Calculated properties

1. AlIr6Zn5 [#71], uniaxially strained by -1% along [100]: r2SCAN meta-GGA volume 13.5 Å³ per atom
2. α-alane (AlH3), pressurized to 20 GPa: vdW-DF-C09 volume 6.2 Å³ per atom [experimental value: AlH3 (Pnnm) at ambient pressure: volume = 9.52 Å³/atom (293 K, diffraction)]
3. N2Sc3Sn2Ti [#156], biaxially strained by -0.8% in the (0001) plane: HSE06 hybrid DFT volume 15.9 Å³ per atom
4. Cu2Ni5Ti [#139], biaxially strained by +1.6% in the (001) plane: HSE12 volume 11.3 Å³ per atom
5. Ag6InSb [#139]: HSE06 hybrid DFT volume 19.6 Å³ per atom
6. gamma-CMo [#187], biaxially strained by +1.5% in the (0001) plane: r2SCAN meta-GGA volume 10.6 Å³ per atom
7. PdSiZr [#62], biaxially strained by +1.5% in the (001) plane: PET-MAD-S 1.6 (machine-learned potential) volume 16.8 Å³ per atom
8. BeHgSe5Zn3 [#44]: PET-OMAD-S (machine-learned potential) volume 22.3 Å³ per atom
9. Co2PtTi [#11]: PET-OMat-S (machine-learned potential) volume 13.1 Å³ per atom
10. FeGeRhTi [#216]: MACE-MPA-0 (machine-learned potential) volume 13.3 Å³ per atom
11. AlPdSr2 [#160]: DFT (PBEsol) volume 33.1 Å³ per atom
12. Bi3GaSnZn [#44]: HSE06 hybrid DFT volume 34.0 Å³ per atom